Crystal, Symmetry, System, Theory, Remark, Result, observed
geikielite (MgTiO3), R-3, -, r2SCAN, -, cell volume per atom 10.2 Å3/atom, volume 10.25 Å³/atom (diffraction)
rutile titanium dioxide, -, titanium interstitial, r²SCAN with HSE06 band edges, further charges may be stable, "spectral width of the emission at room temperature (h⁺ capture, initial q = +3) 0.52 eV", -
ordered Mg0.25Hg0.75Te, P-43m, "tellurium interstitial, growth conditions giving the lowest defect formation energy", r²SCAN+rVV10 with HSE06 band edges, -, ΔH_f (E_F = E_VBM + E_g/2) 1.53 eV, -
HfTi3O8, P-1, "N on O's site, site 2i at 0.04 0.04 0.38, in the growth that favours it most", r²SCAN with HSE06 band edges, further charges may be stable, defect formation energy at the valence band maximum (q = +3) -2.38 eV; defect formation energy at the valence band maximum (q = +2) -0.57 eV; defect formation energy at the valence band maximum (q = +1) 0.82 eV; defect formation energy at the valence band maximum (q = 0) 2.77 eV; defect formation energy at the valence band maximum (q = -1) 3.91 eV, -
GeSi2O6, C2/c, "substitutional chlorine on the oxygen site, crystallographic site 8f, atomic coordinates (0.11, 0.12, 0.55)", r²SCAN with HSE06 band edges, -, (+1/0) CTL above the VBM 4.00 eV; (+1/0) CTL below the CBM 2.63 eV; (0/−1) CTL above the VBM 4.50 eV; (0/−1) CTL below the CBM 2.13 eV, -
Ca2GeSiN4, I-4, "O on N's site, in equilibrium with the phases into which the crystal would decompose", r²SCAN with HSE06 band edges, -, defect formation energy at the valence band maximum (q = +1) -0.92 eV; defect formation energy at the valence band maximum (q = 0) 2.57 eV; defect formation energy at the valence band maximum (q = -1) 5.44 eV, -
(110)-oriented magnesium metaphosphate surface, C2/c, "terminated by O over MgO, from the bulk band edges", HSE06, -, valence band maximum below the vacuum level 8.74 eV, -
(101)-oriented CuSrF4 surface, I4/mcm, "terminated by F over Cu, from the bulk band edges", r2SCAN, -, valence band maximum below the vacuum level 7.40 eV, -